DFT results

compound & symmetry & case & method & remark & result & experiment \\
\hline
InCl & - & free-standing 2D crystal & PBEsol & - & length of lattice vector a 4.262 Å; ⟨d$_{NN}$⟩ 2.800 Å; thickness excluding van der Waals radii 3.454 Å; average bond length from Cl to its 5 closest atoms 3.027 Å & - \\
In$_{2}$SeS & Pmn2$_{1}$ & - & PET-OMat-S (machine-learned potential) & - & atomic volume 28 Å³/atom & - \\
ZnMg$_{5}$O$_{6}$ & C2/m & - & PBE & - & atomic volume 10 Å³/atom & - \\
TaTiO$_{4}$ & Cmmm & Bi-for-Ta substitution, biaxial ε$_{∥}$ = -1% on (100) ≡ {110}_tet, doping level 1/4 & MACE-MPA-0 (machine-learned potential) & - & substitutional energy 4.5 eV & - \\
BSbO$_{4}$ & I$\bar{4}$ & - & r²SCAN & - & length of lattice vector a 4.750 Å; c-axis lattice parameter 6.992 Å; density ρ 4.139 g/cm^3; ⟨d$_{NN}$⟩ 1.541 Å; shortest nearest-neighbor distance 1.472 Å & - \\
ZnMgO$_{2}$ & R$\bar{3}$m & (10$\bar{1}$0) face, slab thickness = 4.4 Å & LDA & doubtful: it includes the strain energy of another functional's geometry & surface energy γ 2.3 J/m2 & - \\
L10 PtPd & P4/mmm & - & r²SCAN & - & length of lattice vector a 2.774 Å; c-axis lattice parameter 3.929 Å; density ρ 16.57 g/cm^3; ⟨d$_{NN}$⟩ 2.774 Å; shortest nearest-neighbor distance 2.774 Å & - \\
hcp Co & P6$_{3}$/mmc & (0001) face, slab thickness = 13.9 Å & SevenNet-l3i5 (machine-learned potential) & - & surface energy γ 1.8 J/m2 & Co (β (HCP), P63/mmc): mean surface energy = 2.1 J/m² \\
Bi$_{4}$Se$_{3}$ & C2/m & - & PET-OMAD-S+D3(BJ) (machine-learned potential) & doubtful & atomic volume 28 Å³/atom & Bi4Se3 (R-3m): volume = 30.08 Å³/atom (diffraction) \\
MgS & - & (001) thin film, ~10 Å thick, outermost Mg replaced by Sr & PBE & - & electron affinity 2.5 eV & - \\
Ga$_{3}$CdPt$_{2}$ & Pn$\bar{3}$m & - & PET-OMAD-S (machine-learned potential) & - & ΔE$_{f}$ -0.4 eV atom⁻¹ & - \\
LiOH & P4/nmm & - & rev-vdW-DF2 & - & theoretical direct band gap 4.140 eV & - \\
RuGe$_{2}$ & - & (111) thin film, ~14 Å thick, outermost Ge replaced by Ir & r²SCAN & - & average DOS within approximately ±0.2 eV of the Fermi level 0.834 states/eV per atom & - \\
InGa3N4 & P-43m & - & r²SCAN & - & Voigt–Reuss–Hill shear modulus 92.04 GPa; E$_{VRH}$ 235.8 GPa; energy relative to the composition-weighted average of InN and GaN in their F$\bar{4}$3m forms 46.26 meV atom⁻¹; Hill-averaged Poisson ratio 0.281; empirical Vickers hardness estimate 13.90 GPa; polycrystalline P-wave velocity 6.876 km/s & - \\
BiAgPI & R3m & (11$\bar{2}$0) face, slab thickness = 8.1 Å & PBEsol & - & ionization potential 4.9 eV & - \\
TiWAs2 & Imm2 & neutral W vacancy, under +1% of biaxial strain in the (010) plane ({100} on the underlying tetragonal axes), 36-atom cell, from the pure elements & PBE & doubtful: it includes the strain energy of another functional's geometry & defect formation energy 1.1 eV & - \\
Ga$_{2}$AlAu$_{3}$Te$_{6}$ & Cm & - & PET-MAD-S 1.6 (machine-learned potential) & - & atomic volume 31 Å³/atom & - \\
GaBAsSb & R3m & - & PBEsol & - & m$_{e}$* 0.30 m₀ & - \\
VTaC$_{2}$ & R$\bar{3}$m & (11$\bar{2}$0) face, slab thickness = 6.2 Å & PBE & - & average DOS within approximately ±0.2 eV of the Fermi level 0.562 states/eV per atom & - \\
TiHfO$_{4}$ & Pc & (0 1 0) face, slab thickness = 14.2 Å & PBE & - & ionization potential 7.5 eV & - \\
B2 RuSc & - & (1 1 0) face, slab thickness = 9.1 Å & PET-MAD-S 1.6 (machine-learned potential) & - & surface energy γ 2.1 J/m2 & - \\
alpha-Ta2C & P-3m1 & (10-10) surface, 5.4 Å film & PBE & - & surface energy γ 3.5 J/m2 & - \\
NiCoMn$_{2}$ & P4/mmm & (1 1 0) face, slab thickness = 6.1 Å & PBEsol & - & surface energy γ 2.4 J/m2 & - \\
Ge2N2O & Cmc21 & neutral Li interstitial, 30-atom cell & vdW-DF-cx & - & theoretical widest band gap in the vicinity of the Fermi level 2.554 eV; theoretical HOMO-LUMO gap 0.000 eV & - \\